Calculated properties

[vdW-DF] NbInO4 in P2_1/c (remark: doubtful: it includes the strain energy of another functional's geometry): enthalpy of formation = -2.26 eV per atom
[PBEsol] WRuCN in P6_3mc: enthalpy of formation = 0.18 eV per atom
[r2SCAN] Ni6PtCo in Pmm2 (remark: doubtful: it includes the strain energy of another functional's geometry): enthalpy of formation = 0.00 eV per atom
[r2SCAN] Pd2SrAs2 in I4/mmm: enthalpy of formation = -0.85 eV per atom
[rSCAN] Ru2Ta in Fd-3m (remark: doubtful: it includes the strain energy of another functional's geometry): enthalpy of formation = -0.06 eV per atom
[PBE+D3(BJ)] Zn3SnO4 in Imm2 (remark: doubtful: it includes the strain energy of another functional's geometry): enthalpy of formation = -1.18 eV per atom
[PW91] Ag2TaNbO6 in R-3 (remark: doubtful: it includes the strain energy of another functional's geometry): enthalpy of formation = -2.00 eV per atom
[WC] ZrHfSi2O8 in Cm (remark: doubtful: it includes the strain energy of another functional's geometry): enthalpy of formation = -3.05 eV per atom
[PBE] HfBaGe in P4/nmm: enthalpy of formation = -0.41 eV per atom
[LDA] NaIO2Br2 in Cmcm (remark: doubtful: it includes the strain energy of another functional's geometry): enthalpy of formation = -0.94 eV per atom
[LDA] Ge3Si5C4 in P3m1 (remark: doubtful: it includes the strain energy of another functional's geometry): enthalpy of formation = 0.77 eV per atom
[PBE] orthorhombic perovskite TiBaO3: enthalpy of formation = -3.07 eV per atom [expt.: TiBaO3 (P4mm): formation enthalpy = -1660 kJ/mol (298 K, Barin's thermochemical tables)]
[PBEsol] YAg2Al3 in P6/mmm: enthalpy of formation = -0.33 eV per atom
[LAK] Ga4Ni3Pt in Cmmm (remark: doubtful: it includes the strain energy of another functional's geometry): enthalpy of formation = -0.32 eV per atom
[PBE] PtNiCu2 in Cm (remark: doubtful: it includes the strain energy of another functional's geometry): enthalpy of formation = -0.04 eV per atom
[SCAN] Mo2SeTe3 in Pm (remark: doubtful: it includes the strain energy of another functional's geometry): enthalpy of formation = -0.33 eV per atom